compound  space group  functional  r2SCAN-calculated gap in the absence of spin-orbit effects [eV]  expt.
C10H11NO4S  P-1, no. 2  r2SCAN  2.08  -
Ag2AsPS4  P1  r2SCAN  2.09  -
Bi3(TeO6)(BO3)  P63  r2SCAN  3.33  -
Sr2ClF3  P-3m1, no. 164  r2SCAN  6.74  -
BiHfNbO6  P42nm, no. 102  r2SCAN  2.67  -
BaLa2WO7  P21/c, no. 14  r2SCAN  3.43  -
RbPbPO4  P21/m, no. 11  r2SCAN  4.08  -
SiPN3  P21, no. 4  r2SCAN  4.92  -
NaPdF3  P21/m, no. 11  r2SCAN  1.07  -
C8H9F2N3O4  P21  r2SCAN  3.48  -
C24H14N2  P21, no. 4  r2SCAN  2.33  -
CdPd(CN)6  Fm-3m, no. 225  r2SCAN  4.50  -
Ba4PdBi2Sb2  C2/m, no. 12  r2SCAN  0.22  -
C13H9IN2O6  P-1, no. 2  r2SCAN  2.26  -
C24H12F8I2N6O2  P-1, no. 2  r2SCAN  1.89  -
Ca2ZnBi2  P21/c  r2SCAN  0.42  -
Mg5P8  C2/m  r2SCAN  0.85  -
C28H24N2O4S2  P-1  r2SCAN  2.83  -
Tl2ScInBr6  R-3  r2SCAN  2.34  -
C18H14BrN3O2  P-1, no. 2  r2SCAN  1.75  -
CaAu2F8  P4/mcc, no. 124  r2SCAN  2.64  -
CoInCl6  C2, no. 5  r2SCAN  1.84  -
K3Li2IO6  C2/m, no. 12  r2SCAN  2.77  -
C22H22N6O4  P-1, no. 2  r2SCAN  2.81  -
NaIn2PaSe4  P2/m, no. 10  r2SCAN  0.29  -
CaAgSeI  R-3m, no. 166  r2SCAN  2.00  -
BaIn2As2O7  R32, no. 155  r2SCAN  3.48  -
C16H20O2  P-1, no. 2  r2SCAN  3.09  -
C7H6N2  P21  r2SCAN  3.49  -
SbP2O7  Pna21, no. 33  r2SCAN  3.06  -
YZnInTe3  Pnma, no. 62  r2SCAN  1.23  -
BaIn2O4  Pnma, no. 62  r2SCAN  2.50  BaIn2O4 (monoclinic, P21/c): band gap 2.8 eV (powder, diffuse reflectance)